{"formula": "Al3P2As", "sg": "I-4m2", "xc": "DFT-LDA", "remark": "doubtful", "average electron effective mass [m₀]": 0.33}
{"formula": "TaN (tantalum(III) nitride)", "sg": "P-62m, hexagonal", "case": "at a pressure of 2 GPa", "xc": "r2SCAN meta-GGA", "frequency of the lowest Γ-point optical mode (negative values denote imaginary frequencies) [cm^-1]": 150.2}
{"formula": "Ca1 Ge2 Pd1 Rh1", "sg": "I-4m2, tetragonal", "xc": "GGA-PBEsol", "ρ0λ within the basal plane [10⁻¹⁶ Ω m²]": 13.94, "(ρλ)_c [10⁻¹⁶ Ω m²]": 14.56, "ν (Hill average)": 0.326, "polycrystalline P-wave velocity [km/s]": 4.720, "transverse wave speed cT in a polycrystalline solid [km/s]": 2.396, "ΘD (elastic) [K]": 306.1}
{"formula": "Cu1 Hf1 Nb1", "sg": "P4/nmm, tetragonal", "xc": "SCAN", "theoretical Eg [eV]": 0.0}
{"formula": "Ge2 H3 K1 O5", "sg": "P1, triclinic", "xc": "MACE-MPA-0 (machine-learned potential)", "formation enthalpy [eV atom⁻¹]": -1.4}
{"formula": "La2 Se4 Sn1", "sg": "C2/m, monoclinic", "case": "lattice fixed to that of Y2SnSe4", "xc": "GGA-PBEsol", "remark": "doubtful", "orientationally averaged electronic relative permittivity εr,∞": 10.97, "directionally averaged long-wavelength refractive index": 3.312}
{"formula": "AuSn2Sb", "sg": "R-3m", "case": "+2% biaxial strain in the (0001) plane", "xc": "HSE06 hybrid DFT", "frequency of the lowest Γ-point optical mode (negative values denote imaginary frequencies) [cm^-1]": 58.43}
{"formula": "Ge4 Ir1 Ni2", "sg": "R-3m, rhombohedral", "xc": "DFT-LDA", "volume per atom [Å³/atom]": 15}
{"formula": "Mg6 S5 Se1", "sg": "P-3m1, trigonal", "xc": "HSE03", "theoretical Eg [eV]": 2.7}
{"formula": "In6 O12 W1", "sg": "R-3, rhombohedral", "case": "biaxial ε∥ = -3%, (0001) plane", "xc": "r2SCAN meta-GGA", "volume per atom [Å³/atom]": 12, "measured": "unstrained In6 O12 W1 (R-3): volume 12.19 Å³/atom (diffraction)"}
{"formula": "Ga1 I4 Na1 Rb2", "sg": "P2/m, monoclinic", "case": "at a pressure of 2 GPa", "xc": "HSE06 hybrid DFT", "theoretical Eg [eV]": 3.6}
{"formula": "thortveitite-type cadmium pyrovanadate", "xc": "DFT-LDA", "formation enthalpy [eV atom⁻¹]": -2.2}
{"formula": "MgWO4 (magnesium wolframate)", "sg": "C2/c, monoclinic", "xc": "DFT-LDA", "remark": "doubtful: it includes the strain energy of another functional's geometry", "formation enthalpy [eV atom⁻¹]": -2.7, "measured": "MgWO4 (P2/c): formation enthalpy -1518.3 kJ/mol (298 K, drop solution calorimetry)"}
{"formula": "B6 C1", "sg": "R-3m, rhombohedral", "xc": "vdW-DF-C09", "volume per atom [Å³/atom]": 8, "measured": "B6 C1 (Cmcm): volume 8.21 Å³/atom (diffraction)"}
{"formula": "C1 Si7 Sn2", "sg": "R3m, rhombohedral", "case": "biaxial ε∥ = -1.5%, (0001) plane", "xc": "GGA-PBEsol", "volume per atom [Å³/atom]": 20}
{"formula": "Co1 Cu3", "sg": "R-3m, rhombohedral", "xc": "r2SCAN meta-GGA", "frequency of the lowest Γ-point optical mode (negative values denote imaginary frequencies) [cm^-1]": 48.63}
{"formula": "Al1 As4 B1 Ga2", "sg": "P-42m, tetragonal", "xc": "DFT-LDA", "frequency of the lowest Γ-point optical mode (negative values denote imaginary frequencies) [cm^-1]": 78.54}
{"formula": "Ga1 Pt3 Ti2", "sg": "P4/mmm, tetragonal", "xc": "HSE06 hybrid DFT", "formation enthalpy [eV atom⁻¹]": -0.9}
{"formula": "As1 Cd1 P3 Si2 Zn1", "sg": "P1, triclinic", "xc": "GGA-PBEsol", "polycrystalline P-wave velocity [km/s]": 5.894, "transverse wave speed cT in a polycrystalline solid [km/s]": 3.297, "ΘD (elastic) [K]": 399.8}
{"formula": "SrAcAlO4", "sg": "I4mm", "xc": "SevenNet-0+D3(BJ) (machine-learned potential)", "C44 [GPa]": 68.25, "ν (Hill average)": 0.288, "polycrystalline P-wave velocity [km/s]": 5.752, "transverse wave speed cT in a polycrystalline solid [km/s]": 3.139, "ΘD (elastic) [K]": 442.7}
{"formula": "Ga1 Re3", "sg": "Fm-3m, cubic", "xc": "r2SCAN meta-GGA", "remark": "doubtful", "average vF [10⁵ m/s]": 3.592}
{"formula": "Hg1 Se2 Te3 Zn4", "sg": "R3m, rhombohedral", "case": "+2.4% strain along the [11-20] axis, no transverse cell relaxation", "xc": "PET-OMat-S+D3(BJ) (machine-learned potential)", "frequency of the lowest Γ-point optical mode (negative values denote imaginary frequencies) [cm^-1]": 19.84}
{"formula": "Ge2 Ni1 Pt1 Ti2", "sg": "R3m, rhombohedral", "case": "-1% axial strain in the [0001] direction", "xc": "r2SCAN meta-GGA", "volume per atom [Å³/atom]": 16}
{"formula": "Ca1 O3 Pd1", "sg": "Cmcm, orthorhombic", "xc": "GGA-PBEsol", "remark": "doubtful", "mh* (harmonic average over directions) [m₀]": 2.121}